[PET-OMat-S (machine-learned potential)] TiSnBa2O6 [P4/mmm, #123], +4.5% biaxial strain in the (001) plane: cell volume per atom = 14.8 Å3/atom
[PBE+U] SnNiMnO4 [Imma, #74]: cell volume per atom = 12.3 Å3/atom
[DFT-PBEsol] ScAlO3 (scandium aluminate) [R3m, #160], +1% uniaxial strain along [11-20]: cell volume per atom = 10.4 Å3/atom; vs experiment: unstrained ScAlO3 (Pnma): volume 9.30 Å³/atom (293 K, diffraction)
[PET-OMAD-S+D3(BJ) (machine-learned potential)] SrHF [F-43m], -0.75% biaxial strain in the (001) plane: cell volume per atom = 15.4 Å3/atom
[r2SCAN+D3(BJ)] Ti4LaSr2NaO12 [P-42m, #111], +0.8% biaxial strain in the (001) plane: cell volume per atom = 11.8 Å3/atom
[PBE+U] Eu3Ba2Ge7 [P-62m, #189]: cell volume per atom = 28.5 Å3/atom
[DFT-PBE] NbP (niobium phosphide) [Fm-3m, #225]: cell volume per atom = 16.4 Å3/atom
[DFT (LDA)] Co2Fe3V3 [P-4m2, #115], +0.5% biaxial strain in the (001) plane: cell volume per atom = 11.0 Å3/atom
[DFT-PBE] Sn3N4 (tin nitride) [I-43d, #220]: cell volume per atom = 15.4 Å3/atom
[PET-MAD-S 1.6 (machine-learned potential)] ordered MgSe0.4Te0.6 [C2/m, #12]: cell volume per atom = 24.0 Å3/atom
[DFT-PBEsol] NbWCN [Pmm2, #25]: cell volume per atom = 10.5 Å3/atom
[rVV10] GeSc4Te7 [P-3m1, #164]: cell volume per atom = 30.3 Å3/atom
[DFT-PBE] PbSrZr2O6 [P4/mmm]: cell volume per atom = 14.6 Å3/atom
[DFT-r2SCAN] SnHfO4 [Cmmm, #65], -1% biaxial strain in the (001) plane: cell volume per atom = 12.1 Å3/atom
[DFT-PBEsol] VNaO2 [C2/m, #12], +1% biaxial strain in the (001) plane: cell volume per atom = 10.2 Å3/atom
[PBE+U] VSr2SO6 [P-1, #2]: cell volume per atom = 11.8 Å3/atom
[SevenNet-0 (machine-learned potential)] W3GeSi5 [Imm2]: cell volume per atom = 14.0 Å3/atom
[PET-MAD-S 1.6 (machine-learned potential)] AlGa2Sb3 [P3m1, #156]: cell volume per atom = 29.1 Å3/atom
[SevenNet-0 (machine-learned potential)] ordered Hf0.25Zr0.75O2 [P-4m2, #115], -1.5% biaxial strain in the (001) plane: cell volume per atom = 11.4 Å3/atom
[DFT-PBE] LaCr9Ge4 [I4/mcm]: cell volume per atom = 14.4 Å3/atom
[rev-vdW-DF2] AlTiC2 [P4/mmm, #123]: cell volume per atom = 10.0 Å3/atom
[MACE-MPA-0+D3(BJ) (machine-learned potential)] wurtzite HgSe [P63mc]: cell volume per atom = 29.7 Å3/atom; vs experiment: HgSe (F-43m): volume 28.07 Å³/atom (diffraction)
[PET-OMat-S (machine-learned potential)] W2TeO9 [Cmmm, #65], -2.4% uniaxial strain along [100]: cell volume per atom = 15.1 Å3/atom
[SevenNet-l3i5 (machine-learned potential)] Ni4CoSi10 [I4/m, #87], at 5 GPa: cell volume per atom = 12.8 Å3/atom